{"formula": "BiInO3", "sg": "R32", "xc": "HSE06@PBE", "theoretical largest spacing between adjacent energy levels near the Fermi level [eV]": 2.824, "theoretical HOMO-LUMO energy gap ΔE_HL [eV]": 2.824}
{"formula": "c-Si", "case": "C_{Si} defect, 1/32 substitution", "xc": "HSE06@PBE", "theoretical largest spacing between adjacent energy levels near the Fermi level [eV]": 1.093, "theoretical HOMO-LUMO energy gap ΔE_HL [eV]": 1.093, "experiment": "undoped Si (diamond cubic, Fd-3m): band gap 1.12 eV (300 K, absorptance spectroscopy with Tauc analysis)"}
{"formula": "BAl₃P₂As₂", "sg": "P3m1, no. 156", "xc": "PBEsol+D3(BJ)", "theoretical largest spacing between adjacent energy levels near the Fermi level [eV]": 0.643, "theoretical HOMO-LUMO energy gap ΔE_HL [eV]": 0.643}
{"formula": "Al2PAs", "sg": "P3m1", "xc": "GGA-PBEsol", "theoretical largest spacing between adjacent energy levels near the Fermi level [eV]": 1.594, "theoretical HOMO-LUMO energy gap ΔE_HL [eV]": 1.594}
{"formula": "Na4CuPdF8", "sg": "P-1", "case": "neutral F vacancy (site 3 of 4), 28-atom cell", "xc": "GGA-PBEsol", "theoretical largest spacing between adjacent energy levels near the Fermi level [eV]": 1.333, "theoretical HOMO-LUMO energy gap ΔE_HL [eV]": 0.000}
{"formula": "Si₂N₂O", "sg": "Cmc2₁, no. 36", "case": "S_{N} defect, 1/12 substitution", "xc": "mBJ", "remark": "doubtful", "theoretical largest spacing between adjacent energy levels near the Fermi level [eV]": 3.008}
{"formula": "beta-Sn₃N₄", "case": "Ge_{Sn} defect, 1/12 substitution", "xc": "revPBE", "theoretical largest spacing between adjacent energy levels near the Fermi level [eV]": 0.308, "theoretical HOMO-LUMO energy gap ΔE_HL [eV]": 0.308, "experiment": "undoped Sn3N4 (γ, spinel, Fd-3m): band gap 1.55 eV"}
{"formula": "ScInAlN₃", "sg": "P3m1, no. 156", "xc": "HSEsol", "theoretical largest spacing between adjacent energy levels near the Fermi level [eV]": 2.818, "theoretical HOMO-LUMO energy gap ΔE_HL [eV]": 2.818}